Mo2Ga2C (P63/mmc): calculated and measured properties

### Bulk modulus
| source | value | notes |
|---|---|---|
| HSEsol | 186.8 GPa | calculated |
| SevenNet-l3i5 (machine-learned potential) | 148.1 GPa | calculated |
| PET-MAD-S 1.6 (machine-learned potential) | 157.5 GPa | calculated |
| PET-OMAD-S (machine-learned potential) | 135.8 GPa | calculated |
| GAM | 149.8 GPa | calculated |
| HISS | 188.1 GPa | calculated |
| r2SCAN | 166 GPa | calculated |
| HSE06 | 175.9 GPa | calculated |
| PBEsol | 169.1 GPa | calculated |
| lab | 139 GPa | synchrotron X-ray diffraction in a diamond anvil cell |

### Lattice constant c
| source | value | notes |
|---|---|---|
| r2SCAN | 17.99 Å | calculated |
| lab | 18.081 Å | - |
| lab | 18.11 Å | - |

### Resistivity at 300 K
| source | value | notes |
|---|---|---|
| PBEsol | 24.22 μΩ cm | calculated |
| r2SCAN | 27 μΩ cm | calculated |
| phonons alone in r2SCAN, at 300 K | 27.55 μΩ cm | calculated |
| lab | 52.5 μΩ cm | polycrystal, 295 K |

### Lattice constant a
| source | value | notes |
|---|---|---|
| r2SCAN | 3.043 Å | calculated |
| lab | 3.033 Å | - |
| lab | 3.031 Å | - |

### Band gap
| source | value | notes |
|---|---|---|
| PBEsol | 0.00 eV | calculated |
| WC | 0.00 eV | calculated |
| optPBE-vdW | 0.00 eV | calculated |
| AM05 | 0.00 eV | calculated |
| LDA+SOC | 0.00 eV | calculated |
| r2SCAN+rVV10+SOC | 0.00 eV | calculated |
| LDA | 0.00 eV | calculated |
| rev-vdW-DF2 | 0.00 eV | calculated |
| rSCAN | 0.00 eV | calculated |
| MN12-SX | 0.00 eV | calculated |
| PBEsol+DMFT | 0.00 eV | calculated |
| r2SCAN | 0.00 eV | calculated |
| BEEF-vdW | 0.00 eV | calculated |
| HSE06 | 0.00 eV | calculated |
| lab | 0 eV | metallic, no gap |